TeO2 (P43212): theory against experiment

Shear modulus
- calculated, PBEsol: 30.68 GPa
- calculated, PBE: 29.37 GPa
- calculated, PET-OMAD-S (machine-learned potential): 31.64 GPa
- expt.: 20.4 GPa (paratellurite, 298 K, isotropic average)
- expt.: 20.42 GPa (tetragonal, 293 K, Hill average from single-crystal constants, ultrasonic pulse)
- expt.: 19 GPa (paratellurite, 298 K, isotropic average)

C13
- calculated, PBEsol: 21.16 GPa
- calculated, PET-OMAD-S (machine-learned potential): 33.23 GPa
- calculated, PBE: 18.93 GPa
- expt.: 21.2 GPa (paratellurite, 298 K)

C11
- calculated, PBE: 53.93 GPa
- calculated, PET-OMAD-S (machine-learned potential): 62.93 GPa
- calculated, PBEsol: 60.13 GPa
- expt.: 55.7 GPa (single crystal)
- expt.: 56 GPa (paratellurite, single crystal, 293 K)

Density
- calculated, PBEsol: 6.126 g/cm³
- calculated, r2SCAN+rVV10: 6.06 g/cm³
- calculated, PBE: 5.612 g/cm³
- calculated, r2SCAN+D4: 6 g/cm³
- expt.: 5.9 g/cm³ (paratellurite, single crystal, 293 K)
- expt.: 6 g/cm³ (α (paratellurite), single crystal)
- expt.: 6.018 g/cm³ (paratellurite, X-ray)

C12
- calculated, PBEsol: 42.56 GPa
- calculated, PET-OMAD-S (machine-learned potential): 47.52 GPa
- calculated, PBE: 39.92 GPa
- expt.: 51.2 GPa (tetragonal, single crystal, 298 K)
- expt.: 48.6 GPa

Band gap
- calculated, HSE06@PBE: 3.99 eV
- calculated, GLLB-SC: 4.69 eV
- calculated, SCAN: 3.15 eV
- calculated, r2SCAN+rVV10: 3.43 eV
- calculated, LDA: 2.74 eV
- calculated, PBEsol: 2.81 eV
- calculated, r2SCAN: 3.27 eV
- calculated, revTPSS: 2.98 eV
- calculated, RPBE: 2.70 eV
- calculated, PBE: 2.80 eV
- calculated, HSE06: 4.15 eV
- calculated, PBE+D3(BJ): 2.40 eV
- calculated, r2SCAN+D4: 3.27 eV
- calculated, PBE+D3: 2.88 eV
- expt.: 3.75 eV (optical gap, α)
- expt.: 3.5 eV (optical gap)